DFT results

Crystal; Space group; Theory; Remark; Result; measured
L12 FePt3; Pm-3m; LAK; -; lattice constant a 3.949 Å; a = 3.87 Å
stage-1 RbC8; -; r2SCAN0; -; "lattice constant a 4.927 Å; lattice constant b 8.532 Å; lattice constant c 22.578 Å"; a = 4.926, b = 8.532, c = 22.471 Å (X-ray diffraction, on the paper's own axes)
Ba6Al4(B6O13)(B6O14)(BO3)2; P-1, #2; GGA-PBE; -; "lattice constant a 7.101 Å; lattice constant b 14.089 Å; lattice constant c 14.858 Å; cell angle α 86.83 degrees; cell angle β 89.02 degrees; cell angle γ 84.01 degrees"; -
CaB3O3(OH)5·4H2O; P2_1/c, #14; PBE+D3; -; "lattice constant a 8.245 Å; lattice constant b 12.050 Å; lattice constant c 10.554 Å; cell angle β 114.23 degrees"; -
α-CsCl; -; r2SCANh; -; lattice constant a 4.136 Å; a = 4.11 Å (CsCl type, 298 K)
SrB4O7; Pmn2_1, #31; DFT-LDA; -; "lattice constant a 10.598 Å; lattice constant b 4.376 Å; lattice constant c 4.187 Å"; a = 10.724, b = 4.447, c = 4.239 Å (diffraction, on the paper's own axes)
YNiC2; Amm2; HSE; -; "lattice constant a 3.585 Å; lattice constant b 4.469 Å; lattice constant c 5.994 Å"; a = 3.573, b = 4.508, c = 6.035 Å (orthorhombic CeNiC2-type, Amm2 setting, powder XRD, on the paper's own axes)
CdSb; Pbca; vdW-DF-cx; -; "lattice constant a 6.483 Å; lattice constant b 8.260 Å; lattice constant c 8.558 Å"; a = 6.471, b = 8.253, c = 8.526 Å (diffraction, on the paper's own axes)
SrSn2Se4; Fdd2; r2SCAN+D4; it relaxed far from the starting structure; "lattice constant a 21.213 Å; lattice constant b 21.120 Å; lattice constant c 15.268 Å"; a = 21.892, b = 21.893, c = 13.547 Å (293 K, diffraction, on the paper's own axes)
zinc-blende ZnS; -; rev-vdW-DF2; -; lattice constant a 5.410 Å; a = 5.41 Å (cubic, 300 K)
cryolite (Na3AlF6); -; PBE0; -; "lattice constant a 5.406 Å; lattice constant b 5.616 Å; lattice constant c 9.468 Å; cell angle β 124.65 degrees"; a = 5.414 Å (monoclinic alpha phase, 295 K, P21/n setting, diffraction, on the paper's own axes)
NaBa2Cu3S5; C2/m, #12; AM05; -; "lattice constant a 16.350 Å; lattice constant b 5.481 Å; lattice constant c 10.275 Å; cell angle β 98.43 degrees"; -
BaV2O5(SeO3); Pnma, #62; PBE+U; -; "lattice constant a 14.293 Å; lattice constant b 5.425 Å; lattice constant c 9.250 Å"; a = 13.929, b = 5.379, c = 8.985 Å (296 K, diffraction, on the paper's own axes)
EuPd2Si2; I4/mmm, #139; B3LYP; -; "lattice constant a 4.364 Å; lattice constant c 9.927 Å"; a = 4.24, c = 9.863 Å (300 K, powder X-ray diffraction)
rock-salt BaSe; -; BEEF-vdW; -; lattice constant a 6.702 Å; a = 6.6 Å
full-Heusler Pd2MnSn; -; SCAN; -; lattice constant a 6.368 Å; a = 6.38 Å (L21, 298 K)